DFT results

compound  symmetry  system  method  remark  result  measured
ordered Ga0.75Al0.25Te0.125Se0.875  P3m1  -  r²SCAN+D3(BJ)  -  a-axis lattice constant 3.792 Å; lattice parameter c 32.48 Å; ρ_calc 4.733 g/cm³; ⟨d_NN⟩ 2.462 Å; smallest first-neighbour distance of selenium 2.450 Å; longest Se–X distance (X = first-shell neighbor) 2.475 Å  -
MnPtGe  P6_3/mmc  -  PET-OMat-S (machine-learned potential)  -  frequency of the lowest Γ-point optical mode (negative values denote imaginary frequencies) -57.02 1/cm  -
15R-SiC  R3m  -1% biaxial strain in the (0001) plane  mBJ  -  conduction-band effective mass 0.39 m_0  unstrained SiC (15R, R3m): electron mass 1 m_e
Hf2TiCN2  Imm2  -  DFT (PBE)  -  ρ_calc 10.87 g/cm³; ⟨d_NN⟩ 2.216 Å; a-axis lattice constant 3.173 Å; cell length b 4.504 Å; lattice parameter c 9.513 Å; average distance from the Ti site to its 6 nearest neighbors 2.233 Å  -
CdPbSeTe  P3m1  -  RPBE  -  conduction-band effective mass 0.18 m_0  -
Bi2Te3  R-3m  -2.25% biaxial strain in the (0001) plane, other dimensions held  DFT-LDA  doubtful: the gap is so narrow that the bands may be inverted  conduction-band effective mass 0.07 m_0  unstrained Bi2Te3 (tetradymite, R-3m): electron mass 0.58 m_e (density-of-states)
CsTe2O6  R-3m  -  DFT (PBE)  -  a-axis lattice constant 7.430 Å; lattice parameter c 18.52 Å; ρ_calc 5.447 g/cm³; ⟨d_NN⟩ 2.111 Å  a = 7.292, c = 18.332 Å
PdPt3  Fm-3m  -  DFT (PBE)  doubtful: it includes the strain energy of another functional's geometry  ΔH_f 0.09 eV/atom  -
Y2ZnO4  R3m  -3% (11-20) biaxial strain  PET-OMat-S (machine-learned potential)  -  strain energy E_s 11.26 meV per atom; mean in-plane stress σ_∥ (positive = tensile) -3.968 GPa  -
NaLaTi2O6  Amm2  -  DFT-LDA  doubtful: it includes the strain energy of another functional's geometry  ΔH_f -3.40 eV/atom  -
MgHgZnO3  P3m1  -  HSE03  -  calculated band gap 0.80 eV  -
ordered Ge0.25Si0.75  R3m  -3% (0001) biaxial strain  DFT (PBE)  without LO-TO splitting  ω_max(Γ) 511 1/cm  Ge0.25Si0.75 (diamond-type random alloy, Fd-3m): highest zone-centre phonon 502 cm⁻¹ (film, 300 K, Raman scattering)
TlBiSe2  R-3m  -  HSE06 hybrid DFT  -  calculated band gap 0.61 eV  -
InAlO3  P6_3/mmc  under an applied pressure of 9 GPa  DFT (PBE)  -  a-axis lattice constant 3.237 Å; lattice parameter c 11.86 Å; ρ_calc 5.859 g/cm³; ⟨d_NN⟩ 1.928 Å; smallest first-neighbour distance of indium 2.166 Å; longest In–X distance (X = first-shell neighbor) 2.166 Å  -
Mg4NiZnGe2  P-3m1  -  DFT (PBE)  -  magnetic moment per atom 0.00 μB per atom  -
PbS  -  nanosheet  r2SCAN meta-GGA  -  E_vac − E_CBM 2.53 eV  -
ordered Sn0.25Ge0.75  P-6m2  -1% (0001) biaxial strain  r2SCAN meta-GGA  -  average volume per atom 25.4 Å3/atom  -
Al2InGa3N6  P31m  -  HSE06@PBE  -  calculated band gap 3.35 eV  -
C14 SrMg2  P6_3/mmc  lattice parameters set to BaMg2 values  DFT-LDA  -  frequency of the lowest Γ-point optical mode (negative values denote imaginary frequencies) 58.93 1/cm  -
Y4CdAs4S  R3m  -  DFT-LDA  -  calculated minimum direct band gap 1.376 eV  -
MnAl6  Cmcm  +1.5% (001) biaxial strain  PET-OMAD-S (machine-learned potential)  -  strain energy E_s 4.136 meV per atom; mean in-plane stress σ_∥ (positive = tensile) 2.897 GPa  -
Janus SnSSe  P3m1  -  PBE+D3(BJ)  -  average volume per atom 24.0 Å3/atom  -
TaSbO5  I4mm  -  PET-OMat-S+D3(BJ) (machine-learned potential)  -  average volume per atom 18.7 Å3/atom  -
ordered Ga0.5Al0.5Bi  P-4m2  -1% strain applied along the [001] axis  PET-OMat-S+D3(BJ) (machine-learned potential)  -  frequency of the lowest Γ-point optical mode (negative values denote imaginary frequencies) 31.51 1/cm  -
ordered Hf0.5Ti0.5O2  I-4m2  +3% strain applied along the [001] axis  DFT (PBEsol)  -  a-axis lattice constant 3.842 Å; lattice parameter c 10.33 Å; ρ_calc 6.326 g/cm³; ⟨d_NN⟩ 1.983 Å; smallest first-neighbour distance of titanium 1.967 Å; longest Ti–X distance (X = first-shell neighbor) 1.994 Å  unstrained Hf0.5Ti0.5O2 (Pbcn): density 7.21 g/cm³
ordered YTa0.5Nb0.5O4  C2  -2.25% (100) biaxial strain  DFT-LDA  doubtful  conduction-band effective mass 1.47 m_0  -
ZrCrN2  P-3m1  -  MACE-MPA-0 (machine-learned potential)  not the ground state  Voigt–Reuss–Hill shear modulus 98.23 GPa; Young's modulus (Voigt–Reuss–Hill average) 251.1 GPa; C11 291.6 GPa; C12 61.22 GPa; C13 155.2 GPa; C33 495.7 GPa  -
NiAl2  C2/m  -  EAM (force field)  -  average volume per atom 13.0 Å3/atom  -
ordered KO3Br0.5Cl0.5  R3m  +3.6% strain applied along the [1-100] axis  DFT (PBEsol)  -  average volume per atom 17.0 Å3/atom  -
ordered AlP0.75As0.25  Amm2  -  rSCAN  -  conduction-band effective mass 0.31 m_0  -
rutile NbO2  -  under an applied pressure of 8 GPa  r2SCAN meta-GGA  -  relative volume change -2.893 %  -
InScN2  P-4m2  -  DFT (PBE)  -  average volume per atom 15.3 Å3/atom  -